GGA-PBEsol predicts that triclinic Pd2Pt [P-1, no. 2] has a calculated electronic band gap of 0.00 eV.
HSE12s gives the (10-10) face of hexagonal Ba5Ca [P-62m, no. 189] (d_slab = 19.1 Å) a calculated electronic band gap of 0.00 eV.
When bulk LiInS2 (Pna21) is measured, the band gap is 3.59 eV (298 K). HISS predicts that the (100) face of β-NaFeO2-type lithium thioindate (d_slab = 10.3 Å) has a calculated electronic band gap of 3.27 eV.
r²SCAN gives tetragonal AlGa2Ir3 [P4/mmm, no. 123] a calculated electronic band gap of 0.00 eV.
HSE gives the (110) face of tetragonal Al5Cu4Rh [P4/m, no. 83] (d_slab = 9.3 Å) a calculated electronic band gap of 0.00 eV.
As measured, Ca3SiO (Imma) has a band gap of 0.87 eV (powder, diffuse reflectance). HSEsol predicts that Ca3SiO [Imma] has a calculated electronic band gap of 0.56 eV.
HSE predicts that orthorhombic Cd2HgTe3 [Cmc2_1, no. 36] has a calculated electronic band gap of 1.00 eV.
SCAN gives orthorhombic HgKSnTe4Tl [I222, no. 23] a calculated electronic band gap of 0.98 eV.
HSE gives triclinic In2La2LiMg2Pt [P1, no. 1] a calculated electronic band gap of 0.00 eV.
HISS predicts that tetragonal CdCoOS [P4/nmm, no. 129] has a calculated electronic band gap of 0.00 eV.
HISS+SOC gives the (100) face of tetragonal AgAsO4Zn [I-4, no. 82] (d_slab = 5.0 Å) a calculated electronic band gap of 4.72 eV.
HSE predicts that the (11-20) surface of BaLaPd2P2 [P-3m1] (4.2 Å film) has a calculated electronic band gap of 0.00 eV.
rVV10 predicts that orthorhombic Nb10OSe3 [Amm2, no. 38] has a calculated electronic band gap of 0.00 eV.
GGA-PBEsol predicts that rhombohedral Mo2W3 [R-3m, no. 166] has a calculated electronic band gap of 0.00 eV.
HSE gives tetragonal Al4Ru5W [P4/mmm, no. 123] a calculated electronic band gap of 0.00 eV.
HSEsol gives the (11-20) face of rhombohedral Cl6CsI [R-3m, no. 166] (d_slab = 5.0 Å) a calculated electronic band gap of 3.04 eV.